DFT results

the Ir-Mn-Ag compound IrMn3Ag2 in #6 (biaxially strained by -1% in the (001) plane) was studied in hybrid DFT (HSE06), where its magnetic moment equals 0.71 μB per atom.

Within HISS, the Mn-Ag compound Mn3Ag2 in #139 is found to have a magnetic moment of 2.76 μB per atom.

Within DFT (r2SCAN), the Mo-Co-Ni compound Mo4Co3Ni3 in #156 is found to have a magnetic moment of 0.65 μB per atom.

the iron nickel arsenide FeNi5As in #123 (pressure: 7.5 GPa) was studied in LAK, where its magnetic moment equals 0.80 μB per atom.

When unstrained CeSi (orthorhombic FeB-type, Pnma) is measured, the saturation moment per atom is 0.875 μB (single crystal). the cerium silicide CeSi in #62 (under uniaxial strain of +1.6% in the [010] direction) was studied in DFT (PBEsol), where its magnetic moment equals 0.27 μB per atom.

LaNi4Ag in F-43m (on the lattice of LaPt4Ag) was studied in OFR2, where its magnetic moment equals 0.23 μB per atom.

Within vdW-DF-C09, the barium manganese tungsten oxide BaMnWO6 in #149 is found to have a magnetic moment of 0.33 μB per atom.

the scandium iron carbide ScFeC2 in #38 (biaxially strained by -0.8% in the (001) plane) was studied in HISS, where its magnetic moment equals 0.42 μB per atom.

NaAc2FeSe6 in Fm-3m was studied in optB88-vdW, where its magnetic moment equals 0.25 μB per atom.

Within DFT (r2SCAN), the Fe-Ir compound Fe7Ir in #139 is found to have a magnetic moment of 2.43 μB per atom.

Within DFT (PBEsol), the Mn-Co compound MnCo6 in #12 (remark: doubtful) is found to have a magnetic moment of 0.86 μB per atom.

Pr2HfN2S2 in #139 was studied in TASK, where its magnetic moment equals 0.57 μB per atom.

the lithium ruthenium bromide Li2RuBr6 in #148 was studied in hybrid DFT (HSE06), where its magnetic moment equals 0.22 μB per atom.

NiTi in P31m (+2% uniaxial strain along [0001]) was studied in TASK, where its magnetic moment equals 0.15 μB per atom.

V2FeCo3 in C2 was studied in MS-B86bl (remark: doubtful), where its magnetic moment equals 0.75 μB per atom.

In the lab, unstrained VPt3 (I4/mmm) shows a saturation moment per atom of 0.025 μB (4.2 K, high-field magnetization to 150 kOe). Within DFT (PBEsol), D022 VPt3 (biaxially strained by -1.5% in the (100) plane) is found to have a magnetic moment of 0.08 μB per atom.

Experiment gives unstrained Co (P63/mmc) a saturation moment per atom of 1.72 μB (extrapolated to 0 K). Within PBEsol+SOC, hcp Co (under uniaxial strain of -0.8% in the [1-100] direction) is found to have a magnetic moment of 1.54 μB per atom.

the Fe-Pt-Ni compound Fe4Pt3Ni in #139 was studied in LDA (VWN), where its magnetic moment equals 1.59 μB per atom.

Within DFT (r2SCAN), the Zr-Ir-Co compound Zr4Ir2Co in #166 (biaxially strained by -1% in the (0001) plane) is found to have a magnetic moment of 0.18 μB per atom.

Within DFT (PBEsol), the nickel manganese niobium oxide NiMn2NbO6 in #1 is found to have a magnetic moment of 0.10 μB per atom.

the Rh-Co-Ni compound RhCo3Ni2 in #38 was studied in DFT (PBEsol), where its magnetic moment equals 1.21 μB per atom.

Within DFT (r2SCAN), MnPt3Co2 in Pm (on the lattice of MnFe3Co2) is found to have a magnetic moment of 1.38 μB per atom.

PtNi7 in P-6m2 (+2.4% biaxial strain in the (0001) plane) was studied in r2SCAN+rVV10, where its magnetic moment equals 0.73 μB per atom.

the rubidium silver ruthenium chloride RbAgRuCl6 in #149 was studied in DFT (PBEsol), where its magnetic moment equals 0.22 μB per atom.